Computed values

Calculations on titanium monosulfide (TiS) (P-6m2) (-2% uniaxial strain parallel to [0001]) with PBEsol yield an average volume per atom of 14.2 Å3/atom. Experimentally, unstrained TiS (R-3m) has a volume of 14.86 Å³/atom (diffraction).
With PET-MAD-S 1.6 (machine-learned potential), we obtain for La<sub>3</sub>YC (Pm-3m) an average volume per atom of 30.3 Å3/atom.
With SevenNet-l3i5+D3(BJ) (machine-learned potential), we obtain for Y<sub>2</sub>GaAlO<sub>6</sub> (Cm) an average volume per atom of 12.2 Å3/atom.
With PBEsol, we obtain for InGaScAlS<sub>6</sub> (R3) an average volume per atom of 19.4 Å3/atom.
Calculations on Ge<sub>2</sub>SSe (P2<sub>1</sub>/m) with rev-vdW-DF2 yield an average volume per atom of 22.3 Å3/atom.
With r²SCAN+D3(BJ), we obtain for zincite (zinc oxide) an average volume per atom of 11.7 Å3/atom. Experimentally, it has a volume of 11.90 Å³/atom (293 K, diffraction).
With LDA, we obtain for 4H-tin disulfide an average volume per atom of 21.5 Å3/atom.
With PET-OMat-S (machine-learned potential), we obtain for KPS<sub>3</sub> (C2/m) an average volume per atom of 29.1 Å3/atom.
With EAM (force field), we obtain for purple plague (AuAl<sub>2</sub>) (+1.5% uniaxial strain parallel to [001]) an average volume per atom of 19.8 Å3/atom. Measurements on unstrained AuAl2 (Fm-3m) find a volume of 18.00 Å³/atom (diffraction).
With MACE-MPA-0 (machine-learned potential), we obtain for BaCaTi<sub>2</sub>O<sub>6</sub> (P4mm) (biaxially strained by +3% in the (001) plane) an average volume per atom of 12.8 Å3/atom.
Calculations on HgZnS<sub>2</sub> (Cm) (biaxially strained by -0.8% in the (001) plane) with Stillinger-Weber (force field) yield an average volume per atom of 22.2 Å3/atom.
Calculations on NiWMo<sub>2</sub> (Cmm2) (-0.8% uniaxial strain parallel to [100]) with PET-OMAD-S (machine-learned potential) yield an average volume per atom of 14.2 Å3/atom.